Computed values

We ran SCAN on GaInN₂ [Pmn2₁, orthorhombic] and found that its calculated direct band gap is 0.583 eV. When In0.5Ga0.5N (alloy, wurtzite, P63mc) is measured, the band gap is 1.75 eV (film, 295 K, optical absorption).
We ran DFT (PBEsol) on the (100) surface of Sc3CoC4 [Immm] (5.1 Å film) and found that its workfunction is 3.92 eV.
When MoW2O9 [P-3m1] is calculated with PET-OMAD-S (machine-learned potential), the Debye temperature ΘD from the average sound velocity is 614.1 K.
When the (010) surface plane of HfSiO₄ [Cmmm, orthorhombic] (9.8-Å-thick slab) is calculated with PET-OMat-S+D3(BJ) (machine-learned potential), the surface energy per unit area is 1.78 J/m^2.
We ran vdW-DF2 on the (101) surface plane of CuO [P4₂/mmc, tetragonal] (5.0-Å-thick slab) and found that its electronic DOS in a window of about ±0.2 eV centered on the Fermi energy is 0.628 states/eV per atom.
We ran PW91 on the (010) surface of GaAlP2 [Pmc21] (20.0 Å film) and found that its electron affinity (EA) is 3.83 eV.
We ran DFT (PBE) on L12 Pt₃Cu and found that its V/N is 14.8 A^3/atom.
When the (100) surface plane of TlCu₂Se₂ [I4/mmm, tetragonal] (3.8-Å-thick slab) is calculated with DFT (r2SCAN), the electronic DOS in a window of about ±0.2 eV centered on the Fermi energy is 0.310 states/eV per atom.
When AlAs [I-4m2, tetragonal] is calculated with PET-OMat-S (machine-learned potential), the V/N is 23.6 A^3/atom. Measurements on AlAs (F-43m) find a volume of 22.67 Å³/atom (diffraction).
We ran PBE+D3(BJ) on Ga substituting for W (next to 3 S and 3 Se) in WMoSSe3 [P3m1] (1 in 6) and found that its energy of substitution is 3.76 eV.
We ran PBE+D3(BJ) on a 2D sheet of TaSe₂ [P6₃/mmc, hexagonal] (2 layers thick) and found that its workfunction is 5.39 eV. Experiment gives TaSe2 (P63/mmc) a work function of 5.5 eV (film, 4 layers, in-situ ultraviolet photoemission).
When Cd at the Al position in Al₄ZnMgO₈ [I-4m2, tetragonal] (1-in-8 replacement) is calculated with DFT (PBEsol) (remark: doubtful), the total magnetization of the cell is 0.495 μB and the maximum local spin moment is 0.087 μB.